DFT results

We ran DFT (r2SCAN) on Ag5Cd4 (I4/mmm) and found that its electronic density of states near the Fermi level (within about 0.2 eV) is 0.252 states/eV per atom. We ran HSE03 on Ag3Cd (Pm-3m) and found that its electronic density of states near the Fermi level (within about 0.2 eV) is 0.233 states/eV per atom and its mean magnitude of the group velocity on the Fermi surface is 15.46 10⁵ m/s. We ran OFR2 on Cu4FeAl5 (P4/mmm) and found that its electronic density of states near the Fermi level (within about 0.2 eV) is 0.223 states/eV per atom. When CaPtGa6 (P4/mmm) ((001) biaxial strain, ε = +0.5%) is calculated with vdW-DF-C09, the electronic density of states near the Fermi level (within about 0.2 eV) is 0.274 states/eV per atom. When Sc2InN (R-3m) (+1% uniaxial deformation along [0001]) is calculated with DFT (PBEsol), the electronic density of states near the Fermi level (within about 0.2 eV) is 0.523 states/eV per atom, the mean magnitude of the group velocity on the Fermi surface is 4.437 10⁵ m/s, the elastic strain energy is 0.948 meV atom⁻¹ and the σ (uniaxial, tension positive) is 1.908 GPa. We ran optB88-vdW on ω-Ti (-0.5% uniaxial deformation along [0001]) (remark: doubtful: the average over energy may be far from the value at the Fermi level itself, and can even change the other way) and found that its electronic density of states near the Fermi level (within about 0.2 eV) is 1.070 states/eV per atom. When SbBSe (R-3m) (+4.5% biaxial strain in the (0001) plane) is calculated with hybrid DFT (HSE06), the electronic density of states near the Fermi level (within about 0.2 eV) is 0.116 states/eV per atom. When Hf4InBi (Cmmm) is calculated with GAM, the electronic density of states near the Fermi level (within about 0.2 eV) is 0.698 states/eV per atom. In experiments on Co4N (Pm-3m), the ordered moment is 1.48 μB (film, for Co, 300 K, XMCD). When Co4N (Pm-3m) (+2.25% biaxial strain in the (001) plane, other dimensions held) is calculated with PBEsol+SOC, the electronic density of states near the Fermi level (within about 0.2 eV) is 1.385 states/eV per atom, the largest local spin magnetic moment μ_spin is 1.927 Bohr magnetons and the maximum absolute site-resolved orbital moment m_orb is 0.155 Bohr magnetons. When CoNi2Cu2 (Imm2) (at the lattice parameters of RuNi2Cu2) is calculated with DFT (r2SCAN), the electronic density of states near the Fermi level (within about 0.2 eV) is 0.696 states/eV per atom, the spin polarisation of the electronic states near the Fermi level is -52.39 % and the largest local spin magnetic moment μ_spin is 2.012 Bohr magnetons. When TaRhCo4 (F-43m) is calculated with DFT (PBEsol), the electronic density of states near the Fermi level (within about 0.2 eV) is 1.615 states/eV per atom, the spin polarisation of the electronic states near the Fermi level is -63.29 % and the largest local spin magnetic moment μ_spin is 1.347 Bohr magnetons. We ran optPBE-vdW on ordered Ge0.9Sn0.1 (I-4) ((001) biaxial strain, ε∥ = +1.6%, ε⊥ = 0) and found that its electronic density of states near the Fermi level (within about 0.2 eV) is 0.042 states/eV per atom, its elastic strain energy is 4.443 meV atom⁻¹ and its average in-plane normal stress (+ tensile, − compressive) is 1.853 GPa.